Simulation summary

At the r2SCAN+U level, triclinic Fe₇O₁₂ (P1̄) shows a total magnetic moment per atom of 0.2 Bohr magnetons per atom.
At the r2SCAN+rVV10 level, orthorhombic AlLi₃S₃ (C222₁) shows a total magnetic moment per atom of 0.0 Bohr magnetons per atom.
At the r2SCAN+rVV10 level, orthorhombic Fe₂O₄H (Pmc2₁) shows a total magnetic moment per atom of 0.1 Bohr magnetons per atom.
At the PBE level, PtB (P63/mmc) shows a cell volume per atom of 11 Å³ per atom. When it is measured, the volume is 9.91 Å³/atom (diffraction).
At the PBE level, NbIrSi (Pnma) shows a cell volume per atom of 15 Å³ per atom. As measured, it has a volume of 14.76 Å³/atom (diffraction).
According to r2SCAN, orthorhombic perovskite RuGdO₃ has a ρ of 8.69 g/cm³, an energy above the convex hull of competing phases of 65 meV atom⁻¹, an atomisation energy per atom of 6.15 eV atom⁻¹ and a total DOS at the Fermi energy of 0.36 per eV per atom.
At the r2SCAN+U level, monoclinic Fe₂Mn₃O₈ (C2/m) shows a formation enthalpy of -1.8 eV atom⁻¹.
At the r2SCAN+rVV10 level, tetragonal MoNbSrBaO₆ (I4̄) shows a ρ of 6.37 g/cm³, an atomisation energy per atom of 6.38 eV atom⁻¹ and a total DOS at the Fermi energy of 0.077 per eV per atom.